{"compound": "SnRaLiNaSe4", "space_group": "I-4", "method": "hybrid DFT (HSE06)", "remark": "doubtful: it includes the strain energy of another functional's geometry", "Li2RaSnSe4–Na2RaSnSe4 mixing energy (I-42m endmembers as reference) [meV per atom]": -8.701}
{"compound": "InB5P6", "space_group": "R3", "method": "v2-sregTM", "orientationally averaged effective hole mass (harmonic average) [m_e]": 0.355}
{"compound": "ZnHgCd2S4", "space_group": "Amm2", "method": "DFT (PBEsol)", "remark": "without LO-TO splitting", "maximum zone-center phonon frequency (no LO-TO splitting) [cm^-1]": 307}
{"compound": "Hg4Se2STe", "space_group": "Pm", "method": "DFT (PBEsol)", "lowest optical-branch frequency at the BZ center (negative for an imaginary mode) [cm^-1]": 11.28}
{"compound": "PbSn2GeSe2Te2", "space_group": "Pm", "system": "under biaxial strain of -1.6% in the (001) plane", "method": "r²SCAN+rVV10", "cell length a [Å]": 4.598, "b [Å]": 4.179, "lattice constant c [Å]": 11.86, "density ρ [g/cm³]": 6.778, "nearest-neighbor distance averaged over all atoms [Å]": 2.756, "shortest Te–neighbor distance in the first coordination shell [Å]": 2.711}
{"compound": "Ga3Tl2P3S3", "space_group": "Pm", "method": "PET-OMAD-S+D3(BJ) (machine-learned potential)", "Voigt–Reuss–Hill shear modulus [GPa]": 19.10, "isotropic Young's modulus in the Voigt–Reuss–Hill (VRH) scheme [GPa]": 50.41, "VRH Poisson's ratio": 0.319, "longitudinal sound velocity vl (polycrystalline) [km s⁻¹]": 3.633, "isotropic aggregate VS [km s⁻¹]": 1.872, "elastic-constant Debye temperature TD [K]": 221.6}
{"compound": "Mg4IrPdLa2", "space_group": "Amm2", "method": "PET-OMAD-S (machine-learned potential)", "lowest optical-branch frequency at the BZ center (negative for an imaginary mode) [cm^-1]": 57.31}
{"compound": "BiY4AsO4", "space_group": "Cmmm", "method": "HSE12s", "compression modulus [GPa]": 81}
{"compound": "Al3RhIr2Ru3Ti3", "space_group": "Imm2", "method": "GW (G₀W₀@HSE06)", "calculated Eg [eV]": 0.7}
{"compound": "LiNbO3-type ZnTiO3", "space_group": "R3c", "system": "-1.5% uniaxial strain along [0001]", "method": "DFT (PBEsol)", "lowest optical-branch frequency at the BZ center (negative for an imaginary mode) [cm^-1]": 122.5, "mean electronic dielectric constant ε∞": 6.227, "directionally averaged long-wavelength refractive index": 2.495, "ne − no": -0.160}
{"compound": "In2SrO4", "space_group": "Pnma", "system": "-1.2% [001] uniaxial strain", "method": "DFT (PBEsol)", "lowest optical-branch frequency at the BZ center (negative for an imaginary mode) [cm^-1]": 69.32, "mean electronic dielectric constant ε∞": 4.673, "directionally averaged long-wavelength refractive index": 2.162}
{"compound": "AgSr2LiO4", "space_group": "P4/mmm", "system": "+1.5% [001] uniaxial strain", "method": "rVV10", "E_strained − E_unstrained [meV per atom]": 1.490, "axial stress under uniaxial loading (tensile positive) [GPa]": 2.223}
{"compound": "SrPbTi2SnO8", "space_group": "Cm", "method": "LAK", "remark": "doubtful: it includes the strain energy of another functional's geometry", "formation energy per atom [eV atom⁻¹]": -2.8}
{"compound": "Ca2RbCsAs2", "space_group": "P4mm", "method": "PBE0", "calculated Eg [eV]": 2.6}
{"compound": "Au2ZrYGe2", "space_group": "P3m1", "method": "MACE-MPA-0 (machine-learned potential)", "lowest optical-branch frequency at the BZ center (negative for an imaginary mode) [cm^-1]": 67.44}
{"compound": "TiVWC3", "space_group": "P-6", "method": "PET-OMat-S (machine-learned potential)", "Voigt–Reuss–Hill shear modulus [GPa]": 149.1, "isotropic Young's modulus in the Voigt–Reuss–Hill (VRH) scheme [GPa]": 382.0, "elastic stiffness coefficient c11 [GPa]": 488.0, "elastic stiffness coefficient c12 [GPa]": 170.2, "elastic stiffness coefficient c13 [GPa]": 153.1, "elastic stiffness coefficient c33 [GPa]": 714.0}
{"compound": "Zn2CuMgSe4", "space_group": "I-42m", "method": "DFT (r2SCAN)", "density of electronic states g(E) within roughly 0.4 eV on either side of the Fermi level [states/eV per atom]": 0.570}
{"compound": "RbClF2", "space_group": "C2/m", "system": "constrained to the CsClF2 lattice", "method": "r²SCAN0", "calculated minimum direct band gap [eV]": 6.660}
{"compound": "TaAu3Se4", "space_group": "P-43m", "method": "GW (G₀W₀@r²SCAN)", "calculated Eg [eV]": 1.0}
{"compound": "Pt3PdHf2", "space_group": "P4mm", "method": "PET-OMAD-S (machine-learned potential)", "compression modulus [GPa]": 192}
{"compound": "pyrochlore V2Lu2O7", "system": "+2.4% [110] uniaxial strain", "method": "DFT (PBEsol)", "remark": "without LO-TO splitting", "maximum zone-center phonon frequency (no LO-TO splitting) [cm^-1]": 659}
{"compound": "AlPtF6", "space_group": "C2/m", "method": "DFT-LDA", "remark": "doubtful: the average over energy may be far from the value at the Fermi level itself, and can even change the other way", "density of electronic states g(E) within roughly 0.2 eV on either side of the Fermi level [states/eV per atom]": 0.680}
{"compound": "Mg4GeS2O3", "space_group": "Cm", "method": "DFT-LDA", "calculated Eg [eV]": 2.1}
{"compound": "antifluorite Mg2Si", "method": "DFT (r2SCAN)", "cell volume per atom [Å3/atom]": 21, "experimental value": "volume 21.34 Å³/atom (diffraction)"}
{"compound": "PtBr3I", "space_group": "C2/m", "method": "rVV10", "density ρ [g/cm³]": 6.495, "nearest-neighbor distance averaged over all atoms [Å]": 2.588, "cell length a [Å]": 11.44, "b [Å]": 7.886, "lattice constant c [Å]": 8.451, "cell angle beta (conventional cell) [deg]": 131.1}
{"compound": "CoFeSb", "space_group": "P4/nmm", "method": "optB86b-vdW", "magnetization M [μB/atom]": 1.3}
{"compound": "GaZn2LiO4", "space_group": "I-42m", "method": "DD-PBE0", "calculated Eg [eV]": 4.2}
{"compound": "WMoSc2Mg2O8", "space_group": "C2/m", "system": "+1.5% [010] uniaxial strain", "method": "hybrid DFT (HSE06)", "remark": "not the ground state", "lowest optical-branch frequency at the BZ center (negative for an imaginary mode) [cm^-1]": -215.0}
{"compound": "Mg2PdSi2", "space_group": "P4/mbm", "method": "mBEEF", "density of electronic states g(E) within roughly 0.2 eV on either side of the Fermi level [states/eV per atom]": 0.273}
{"compound": "CdHgSe2", "space_group": "Cm", "method": "r²SCAN0", "calculated minimum direct band gap [eV]": 1.459}
{"compound": "Hg2Cu3S3Te2", "space_group": "R3m", "method": "MACE-MPA-0 (machine-learned potential)", "cell volume per atom [Å3/atom]": 24}
{"compound": "InCsSe2", "space_group": "I-4m2", "system": "constrained to the CsInTe2 lattice", "method": "hybrid DFT (HSE06)", "calculated Eg [eV]": 1.3, "experimental value": "unstrained InCsSe2 (phase not stated): band gap 2.81 eV"}